| formula | symmetry | method | result | measured |
|---|---|---|---|---|
| GdPd₆In | Fm3̄m | r²SCAN | net spin moment 0.9 Bohr magnetons per atom | - |
| cubic trirubidium antimonide | Fm3̄m | HSE06 | theoretical Eg (direct) 1.25 eV | band gap 1.0 eV (cubic, Li3Bi type, p-type) |
| Ta₃Cr₃BP₂ | P6̄2m | r²SCAN | K0 268 GPa | - |
| VTcO₄ | I4₁md | r2SCAN+U | mass per unit volume 5.62 g/cm3; ΔE vs. competing phases -11 meV per atom; DOS(EF) 0.05 per eV per atom | - |
| Mn₂Fe₃F₁₅ | C2 | r2SCAN+U | theoretical Eg (direct) 1.23 eV | - |
| Li8Fe2Pd9 | P-3m1 | r²SCAN | cell volume per atom 14 Å³/atom | - |
| UCo₃ | Pm3̄m | r²SCAN | K0 180 GPa | - |
| YCo3 | R-3m | PBE | largest atomic magnetic moment 1.53 μB; net magnetization 0.71 T; abs((N_↑ − N_↓)/(N_↑ + N_↓)) at EF 67 %; magnetic energy difference ΔE = E_other − EFM (lowest-energy other order) 42 meV per magnetic atom | ordered moment 0.55 μB (single crystal, for Co, polarised neutron diffraction), saturation moment per atom 0.3125 μB (polycrystal, 4.2 K, magnetisation isotherms to 10 T) |
| V2MoO8 | P1 | r2SCAN+rVV10 | cell volume per atom 16 Å³/atom | V2MoO8 (Cmm2): volume 13.18 Å³/atom (diffraction) |
| ThIn | P6̄2m | r²SCAN | cell volume per atom 33 Å³/atom | ThIn (Pbcm): volume 29.22 Å³/atom (diffraction) |
| MgCo₄F₁₀ | C2 | r2SCAN+U | net spin moment 0.4 Bohr magnetons per atom | - |
| BaAl₂Po₄ | P4/nbm | r2SCAN+rVV10 | cell volume per atom 37 Å³/atom | - |
| 2H beta-cuprous thiocyanate | - | PBE | net spin moment 0.0 Bohr magnetons per atom | - |
| LaCoSn | P4/nmm | r²SCAN | largest atomic magnetic moment 1.73 μB; net magnetization 0.00 T; abs((N_↑ − N_↓)/(N_↑ + N_↓)) at EF 0.0 % | - |
| K₂CrS₂ | Immm | r²SCAN | cell volume per atom 25 Å³/atom | - |
| SrHgSi | P6₃/mmc | r2SCAN+rVV10 | net spin moment 0.0 Bohr magnetons per atom | - |